Computed values

## Cs3(HF2)2I (space group Amm2)
HSE06 results
calculated electronic band gap: 4.55 eV

## NdNiRuAs2 (space group P4/nmm)
r²SCAN results
remark: 4f levels left out
calculated electronic band gap: 0.00 eV

## hexagonal WTe2 (tungsten ditelluride) (space group P63/mmc)
HSE06+D3 results
calculated electronic band gap: 0.98 eV
experimental value: WTe2 (1T', 6-layer polytype): band gap = 0.06 eV (quantum spin Hall monolayer on bilayer graphene/6H-SiC, scanning tunneling spectroscopy)

## Pa3O4N2Cl (space group R-3m)
PBE results
calculated electronic band gap: 2.13 eV

## monoclinic Ag11As (space group C2/m)
PBEsol results
calculated electronic band gap: 0.00 eV

## trigonal KAuAlP (space group P3m1)
r²SCAN results
calculated electronic band gap: 1.16 eV

## orthorhombic BaY2Te4 (space group Pnma)
HSE06 results
calculated electronic band gap: 1.41 eV

## orthorhombic LaBS3 (space group Pna21)
an optimally tuned hybrid with spin-orbit coupling results
calculated electronic band gap: 3.97 eV
experimental value: band gap = 2.9 eV (powder, diffuse reflectance)

## tetragonal Cs3HF2 (space group I4/mmm)
HSE06 results
calculated electronic band gap: 4.01 eV

## MgSc2Te4 (space group Fd-3m)
HSE06 results
calculated electronic band gap: 1.13 eV

## orthorhombic Zn4SiTe6 (space group C222)
HSE06 results
calculated electronic band gap: 1.84 eV

## Nd2NiRhC4 (space group Pmm2)
r²SCAN results
remark: 4f levels left out
calculated electronic band gap: 0.00 eV

## tetragonal CaBeO2 (space group I-42d)
HSE06 results
calculated electronic band gap: 6.72 eV

## Y2TeS2 (space group C2/c)
HSE06 results
calculated electronic band gap: 2.29 eV

## K3ZnAlO4 (space group I222)
r²SCAN results
calculated electronic band gap: 2.81 eV

## rhombohedral Ta2SbSe2 (space group R3m)
r2SCAN+rVV10 results
calculated electronic band gap: 0.00 eV

## monoclinic Na2ZrTeO6 (space group P21/c)
HSE06 results
calculated electronic band gap: 4.62 eV

## PbCuAsS3 (space group Pmn21)
r2SCAN+rVV10 results
calculated electronic band gap: 1.02 eV
experimental value: band gap = 1.31 eV (orthorhombic)

## hexagonal K3LuSi2O7 (space group P63/mmc)
an optimally tuned hybrid with spin-orbit coupling results
calculated electronic band gap: 7.02 eV

## CdI2-type magnesium iodide
HSE06 results
calculated electronic band gap: 4.46 eV

## orthorhombic Ac2HfTe5 (space group Pnma)
HSE06 results
calculated electronic band gap: 1.16 eV

## trigonal Rh9Te2 (space group P-3), NM calculation
r²SCAN results
calculated electronic band gap: 0.00 eV

## tetragonal LaRhGe (space group P4/nmm)
r2SCAN+rVV10 results
calculated electronic band gap: 0.00 eV

## trigonal Na2TiTeO6 (space group P-31c)
r²SCAN results
calculated electronic band gap: 2.87 eV

## CsCl-type cesium hydride (space group Pm-3m)
DD-r2SCANH with spin-orbit coupling results
calculated electronic band gap: 4.88 eV
experimental value: CsH (Fm-3m): band gap = 4.4 eV (at zero pressure)

## tetragonal CdP2H4 (space group I-42d)
r2SCAN+rVV10 results
calculated electronic band gap: 3.10 eV

## cubic Cs2NaRhI6 (space group Fm-3m)
HSE06 results
calculated electronic band gap: 1.42 eV

## tetragonal Cs5TeCl4 (space group I4/m)
r2SCAN+rVV10 results
calculated electronic band gap: 1.22 eV

## rhombohedral perovskite lanthanum cobaltite, NM calculation
r2SCAN+U results
calculated electronic band gap: 1.38 eV
experimental value: LaCoO3 (perovskite, R-3c): band gap = 0.8 eV (approximate value)

## fergusonite lanthanum niobate (space group C2/c)
DD-r2SCANH with spin-orbit coupling results
calculated electronic band gap: 6.26 eV
experimental value: band gap = 4.35 eV (monoclinic fergusonite, powder, UV-vis diffuse reflectance)

## tetragonal CsCu4Se3 (space group P4/mmm)
PBE results
calculated electronic band gap: 0.00 eV

## Rb2Sn2O3 (space group Pmn21)
HSE06 results
calculated electronic band gap: 3.34 eV